Calculated properties

WMoC in I4_1md, tetragonal / DFT-PBEsol / density: 13.32 g/cm³ / mean distance to the nearest neighbour: 2.064 Å / lattice constant a: 4.271 Å / lattice constant c: 7.981 Å / mean distance from the W site to its 3 nearest neighbours: 2.114 Å
matlockite-type BaFCl, external pressure of 1.5 GPa / LAK / calculated smallest direct gap: 5.958 eV
wurtzite ZnO in P6_3mc, hexagonal, external pressure of 6 GPa / DFT (LDA) / volume: 10.9 Å³ per atom; vs experiment: ZnO (P63mc) at ambient pressure: volume 11.90 Å³/atom (293 K, diffraction)
Al4AsSb3 in P-4m2, tetragonal / DFT (LDA) / electron effective mass: 0.15 electron masses
AgAl3 in I4/mmm, tetragonal / EAM (force field) / elastic constant C44: 31.94 GPa / Poisson's ratio (Hill average): 0.374 / longitudinal speed of sound in a polycrystal: 5.300 km/s / transverse speed of sound in a polycrystal: 2.381 km/s / elastic Debye temperature: 312.6 K
WMoIrCu in Pmm2, orthorhombic / rVV10 / density of states within about 0.2 eV of the Fermi level: 0.706 states/eV per atom / mean Fermi velocity: 3.924 10⁵ m/s
rutile-type RuO2 / DFT-PBEsol (remark: doubtful; without LO-TO splitting) / highest zone-center phonon: 716 cm⁻¹; vs experiment: highest zone-centre phonon 716 cm⁻¹ (rutile, single crystal, B2g, highest of Raman-active modes only, Raman scattering)
beta1-Ni3Si, -2.4% [110] uniaxial strain / GFN1-xTB (tight binding) / energy relative to the unstrained cell: 1.293 meV/atom / uniaxial stress, positive in tension: -1.586 GPa
TiWN in P4/nmm, tetragonal / PET-MAD-S 1.6 (machine-learned potential) / lowest optical phonon at the zone centre (negative if imaginary): 77.00 cm⁻¹
2H-SiC, -2.4% [0001] uniaxial strain / DFT-PBEsol / mean transverse strain: 0.249 %
NaI in Fm-3m, cubic, external pressure of 1.5 GPa / DFT-PBE / electron effective mass: 0.27 electron masses
TiWRuAl in F-43m, cubic / DFT-PBEsol / density: 10.10 g/cm³ / mean distance to the nearest neighbour: 2.678 Å / lattice constant a: 6.185 Å / mean distance from the Ru site to its 8 nearest neighbours: 2.678 Å